Simulation summary

Q: What does PW91 give for CaF2 (Pmc21) (+3.38% shear strain between [100] and [010])?
A: The calculated band gap is 6.31 eV.
In experiments on unstrained CaF2 (Fm-3m), the band gap is 12.0 eV.

Q: What does SevenNet-l3i5+D3(BJ) (machine-learned potential) give for MgNiTi2O6 (R3) (+2% biaxial strain in the (0001) plane)?
A: The energy relative to the unstrained cell is 9.102 meV/atom and the mean in-plane stress, positive in tension is 7.063 GPa.